r2SCAN meta-GGA gives orthorhombic Ag₄HfMg in Cmmm a lowest optical phonon at the zone centre (negative if imaginary) of 31.64 cm⁻¹.
DFT (PBEsol) predicts that rhombohedral potassium niobate in R3m (-1% (0001) biaxial strain) has a volume of 13 Å³ per atom. When unstrained KNbO3 (P4mm) is measured, the volume is 12.98 Å³/atom (diffraction).
WC predicts that tetragonal CrNb₂Ti in P4/mmm has a volume of 16 Å³ per atom.
PET-OMat-S (machine-learned potential) gives cubic PbGaFe in F4̄3m (remark: not the ground state; without LO-TO splitting) a highest zone-center phonon of 150 cm⁻¹.
DFT-LDA predicts that Pb3SnSeTe3 in P4/mmm has an elastic constant C44 of 15.95 GPa, a Poisson's ratio (Hill average) of 0.253, a longitudinal speed of sound in a polycrystal of 3.372 km/s, a transverse speed of sound in a polycrystal of 1.938 km/s and an elastic Debye temperature of 204.1 K.
DFT (PBEsol) gives triclinic In₂Bi₂S₅O in P1 (-1.5% (010) biaxial strain) a volume of 23 Å³ per atom.
DFT (PBEsol) predicts that monoclinic AuKRbAs in P2₁/m has a lowest optical phonon at the zone centre (negative if imaginary) of 44.29 cm⁻¹.
PET-MAD-S 1.6 (machine-learned potential) predicts that cubic SnOsVLi in F4̄3m has a bulk modulus of 162 GPa.
HSE06 hybrid DFT predicts that hexagonal Ti₆CN₅ in P6̄m2 has a largest spin moment on one atom of 0.663 μB.
r2SCAN meta-GGA gives monoclinic PbAgBr₂Cl in Pm a highest zone-centre vibration of the computed cell of 173.6 cm⁻¹ and an energy of mixing from AgPbBr3 and AgPbCl3 in the Pm structure of 5.620 meV/atom.
AM05 predicts that orthorhombic AgAuZr₂ in Pmmm has a calculated band gap of 0.0 eV.
r2SCAN meta-GGA predicts that hexagonal Sc₂SbBi in P6₃/mmc has a volume of 27 Å³ per atom.
Stillinger-Weber (force field) predicts that monoclinic ZnHgSeS in Cc (-2.4% uniaxial deformation along [010]) has an energy relative to the unstrained cell of 3.467 meV/atom and a uniaxial stress, positive in tension of -1.943 GPa.
MACE-MPA-0+D3(BJ) (machine-learned potential) predicts that monoclinic AsSBr in P2₁/m (remark: without LO-TO splitting) has a highest zone-center phonon of 318 cm⁻¹.
rigid-ion Morse (force field) predicts that tetragonal NiMgO₂ in I4₁/amd (remark: not the ground state) has an elastic constant C44 of 111.0 GPa, a Poisson's ratio (Hill average) of 0.250, a longitudinal speed of sound in a polycrystal of 7.998 km/s, a transverse speed of sound in a polycrystal of 4.617 km/s and an elastic Debye temperature of 724.2 K.
vdW-DF3-opt2 predicts that tetragonal HfCo₂Si₂ in I4/mmm (+2.4% shear deformation between [100] and [001]) has a density of states within about 0.2 eV of the Fermi level of 0.539 states/eV per atom, an energy relative to the unstrained cell of 2.756 meV/atom and a shear stress of 2.799 GPa.
HSE06 hybrid DFT gives orthorhombic Ni₄PdCo in Cmmm (biaxially strained by +2.25% in the (001) plane, cell otherwise fixed) (remark: doubtful: the cell isn't fully relaxed) a density of states within about 0.2 eV of the Fermi level of 0.374 states/eV per atom, a spin polarisation near the Fermi level of -46.75 %, a largest spin moment on one atom of 2.423 μB and a mean in-plane stress, positive in tension of 4.376 GPa.
HISS+SOC gives Cs4AgI3 in Cmmm a volume of 59 Å³ per atom.
HSE06 hybrid DFT predicts that In2AlP2As in Cm (at 2 GPa) has a volume of 24 Å³ per atom.
DFT (PBEsol) gives AgAlO2 in P63/mmc a shear modulus (Hill average) of 63.64 GPa, a Young's modulus (Hill average) of 169.9 GPa, an energy relative to the R-3m structure of 0.02 meV/atom and a Poisson's ratio (Hill average) of 0.335.
DFT (PBEsol) gives trigonal PbSrLi₂P₂ in P3̄m1 (remark: without LO-TO splitting) a highest zone-center phonon of 379 cm⁻¹.
TASK predicts that tetragonal CdAl₂O₄ (cadmium aluminate) in P4̄2m has a calculated band gap of 4.3 eV.
optB88-vdW predicts that tetragonal Al₂GaIn₂P₅ in I4̄m2 (remark: doubtful: it includes the strain energy of another functional's geometry) has a formation energy of -0.4 eV per atom.
r²SCAN0 predicts that cubic ZrSiO₄ (zirconium silicate) in F4̄3m (fixed TiSiO₄ cell) has a calculated band gap of 7.5 eV. As measured, unstrained ZrSiO4 (I41/amd) has a band gap of 7.1 eV (estimate from synchrotron-excited luminescence spectra).
HSE06 hybrid DFT predicts that hexagonal AlNbTi in P6₃/mmc has a volume of 17 Å³ per atom.
HISS gives trigonal La₃As₂Bi in P3̄m1 a volume of 32 Å³ per atom.
rVV10 predicts that MgIn2Se4 in R-3m has a lowest optical phonon at the zone centre (negative if imaginary) of 26.22 cm⁻¹.
PET-OMat-S (machine-learned potential) predicts that tetragonal ordered W₀.₁₂₅Mo₀.₈₇₅ in I4/mmm has a lowest optical phonon at the zone centre (negative if imaginary) of 132.0 cm⁻¹.
r²SCAN+rVV10 predicts that trigonal Cu₂PbSrO₂S₂ in P3m1 (remark: without LO-TO splitting) has a highest zone-center phonon of 510 cm⁻¹.
r2SCAN meta-GGA predicts that tetragonal Mo₂Ti₂N₃ in I4/mmm has a formation energy of -1.2 eV per atom.
DFT (PBEsol) gives orthorhombic InRh₃Mg₂ in Cmmm a bulk modulus of 145 GPa.
DFT-LDA predicts that trigonal In₆NP₂As₃ in P3m1 (remark: doubtful: it includes the strain energy of another functional's geometry) has a formation energy of -0.1 eV per atom.